{"formula": "trigonal InAl₂N₂As", "sg": "P3m1", "xc": "PET-OMat-S (machine-learned potential)", "volume per atom [Å^3/atom]": 15.6}
{"formula": "rhombohedral BiSbTe₃", "sg": "R3m", "xc": "PBE+D3(BJ)", "remark": "doubtful: the gap is so narrow that the bands may be crossed or inverted", "calculated smallest direct gap [eV]": 0.087}
{"formula": "MgZr2O5", "sg": "Cmcm", "case": "+1.5% biaxial strain in the (001) plane, other dimensions held", "xc": "GGA-PBEsol", "calculated energy band gap [eV]": 4.21}
{"formula": "tetragonal W₂TeO₉", "sg": "P4/mmm", "case": "(001)-plane biaxial strain: -1%", "xc": "r²SCAN", "lattice parameter along the a axis [Å]": 3.753, "c [Å]": 11.37, "mass density [g/cm^3]": 6.628, "avg. NN distance rNN [Å]": 1.879, "min. Te–1NN distance [Å]": 1.877, "maximum distance from Te to its first-shell neighbors [Å]": 1.881}
{"formula": "monoclinic CoNi₃Ge₂Si₂", "sg": "Pm", "case": "under uniaxial strain of +1.5% in the [010] direction", "xc": "GGA-PBEsol", "DOS within ~0.2 eV of EF [states/eV per atom]": 0.300, "energy relative to the unstrained structure [meV/atom]": 0.337, "σ_uniaxial (tensile > 0) [GPa]": 0.579}
{"formula": "orthorhombic YSc₃AlInN₆", "sg": "Pmm2", "case": "uniaxial strain ∥ [100]: +1.6%, transverse dimensions constant", "xc": "MACE-MPA-0 (machine-learned potential)", "energy relative to the unstrained structure [meV/atom]": 3.605, "σ_uniaxial (tensile > 0) [GPa]": 6.023}
{"formula": "cubic Ag₂O", "xc": "r²SCAN", "volume per atom [Å^3/atom]": 17.9, "experiment": "volume 17.98 Å³/atom (diffraction)"}
{"formula": "B27 TiSi", "case": "(001)-plane biaxial strain: +1.5%", "xc": "optB88-vdW", "DOS within ~0.2 eV of EF [states/eV per atom]": 0.322}
{"formula": "cubic Ba₂ZrTiO₆", "sg": "Fm3̄m", "case": "under uniaxial strain of -1.2% in the [001] direction", "xc": "GGA-PBEsol", "volume per atom [Å^3/atom]": 13.5}
{"formula": "rhombohedral In₃Al₂NP₄", "sg": "R3m", "xc": "PET-OMat-S (machine-learned potential)", "enthalpy of formation [eV atom⁻¹]": -0.25}
{"formula": "rock-salt PbTe", "sg": "Fm-3m", "case": "-1.2% uniaxial strain along [001]", "xc": "r²SCAN", "remark": "without LO-TO splitting", "ω_max(Γ) [1/cm]": 48, "experiment": "unstrained PbTe (Fm-3m): highest zone-centre phonon 31.7 cm⁻¹ (a transverse optical mode, at 300 K)"}
{"formula": "Cs₂AgInCl₆ double perovskite", "sg": "Fm3̄m", "xc": "HSE06@PBE", "calculated energy band gap [eV]": 2.26}
{"formula": "tetragonal KHF₂", "sg": "I4/mcm", "case": "(110)-plane biaxial strain: +2.4%", "xc": "GW (G0W0@PBE)", "calculated smallest direct gap [eV]": 11.33}
{"formula": "hexagonal NbReS₂Se₂", "sg": "P6̄m2", "xc": "GGA-PBEsol", "DOS within ~0.2 eV of EF [states/eV per atom]": 0.742}
{"formula": "monoclinic TaNbSb₂", "sg": "Cc", "xc": "GGA-PBEsol", "enthalpy of formation [eV atom⁻¹]": -0.11}
{"formula": "In2TeSe", "sg": "P-6m2", "case": "+3% biaxial strain in the (0001) plane", "xc": "LDA", "volume per atom [Å^3/atom]": 32.6}
{"formula": "orthorhombic Ti₃Co₂SiP₂", "sg": "Cmcm", "xc": "GGA-PBE", "lattice parameter along the a axis [Å]": 3.628, "cell length b [Å]": 9.592, "c [Å]": 12.01}
{"formula": "tetragonal MnFe", "sg": "P4/mmm", "case": "same cell size and shape as MnGa", "xc": "GGA-PBE", "net magnetization [μB/atom]": 2.99}
{"formula": "δ-GaSe", "case": "(0001)-plane biaxial strain: -1.2%", "xc": "CHGNet 0.3.0+D3(BJ) (machine-learned potential)", "volume per atom [Å^3/atom]": 23.5, "experiment": "unstrained GaSe (P63mc): volume 24.41 Å³/atom (diffraction)"}
{"formula": "monoclinic Li₅AgCl₆", "sg": "C2/m", "xc": "GGA-PBE", "remark": "doubtful: it includes the strain energy of another functional's geometry", "enthalpy of formation [eV atom⁻¹]": -1.59}
{"formula": "monoclinic Fe₃Co₂Pt", "sg": "P2/m", "case": "(001)-plane biaxial strain: +1.5%", "xc": "revTPSS", "net magnetization [μB/atom]": 2.04}
{"formula": "tetragonal ScZn₂Ge", "sg": "P4/mmm", "xc": "SevenNet-0 (machine-learned potential)", "remark": "without LO-TO splitting", "ω_max(Γ) [1/cm]": 228}
{"formula": "Au3Cu", "sg": "Pm-3m", "case": "+2% uniaxial strain along [001]", "xc": "GGA-PBEsol", "softest optical mode frequency at q = 0 (negative if unstable) [1/cm]": 83.22}
{"formula": "tetragonal GeWTe₈", "sg": "P422", "xc": "PET-MAD-S 1.6 (machine-learned potential)", "volume per atom [Å^3/atom]": 32.5}
{"formula": "ReMoWO9", "sg": "P3m1", "xc": "r²SCAN", "lattice parameter along the a axis [Å]": 5.358, "c [Å]": 6.564, "mass density [g/cm^3]": 6.208}
{"formula": "monoclinic Ge₂OF₂", "sg": "C2/m", "xc": "r²SCAN+rVV10", "remark": "doubtful: two programs disagree under rev-vdW-DF2", "cell length b [Å]": 7.672, "avg. NN distance rNN [Å]": 1.912, "maximum distance from Ge to its first-shell neighbors [Å]": 1.925}
{"formula": "orthorhombic Nb₂Si₂CGe₃", "sg": "Amm2", "xc": "GGA-PBE", "volume per atom [Å^3/atom]": 19.3}
{"formula": "SnPbSSe", "case": "free-standing 2D crystal", "xc": "PET-MAD-S 1.6 (machine-learned potential)", "remark": "without LO-TO splitting", "ω_max(Γ) [1/cm]": 269}
{"formula": "rhombohedral NaLiTa₂O₆", "sg": "R3", "xc": "GGA-PBEsol", "remark": "without LO-TO splitting", "ω_max(Γ) [1/cm]": 926}
{"formula": "rhombohedral FeVO₃", "sg": "R3c", "xc": "r²SCAN", "net magnetization [μB/atom]": 0.60, "experiment": "FeVO3 (phase not stated): saturation moment per atom 0.03 μB (4.2 K, at 11 kG, weak net moment, vibrating coil magnetometer)"}
{"formula": "tetragonal BaIr₂B₂", "sg": "I4/mmm", "xc": "LDA (VWN)", "calculated energy band gap [eV]": 0.00}
{"formula": "Ag8Cu7Al", "sg": "P3m1", "case": "-1.5% uniaxial strain along [11-20]", "xc": "GGA-PBE", "volume per atom [Å^3/atom]": 15.2}